First-principles data

crystal	symmetry	theory	remark	highest optical phonon frequency at Γ [cm-1]	experiment
alpha-quartz silica	No. 154	r2SCAN+D3(BJ)-ATM	without LO-TO splitting	1161	highest zone-centre phonon 1157 cm⁻¹ (1.5 K, infrared reflectivity fit)
ordered Ca0.5Sr0.5F2	No. 166	PBEsol	without LO-TO splitting	325	-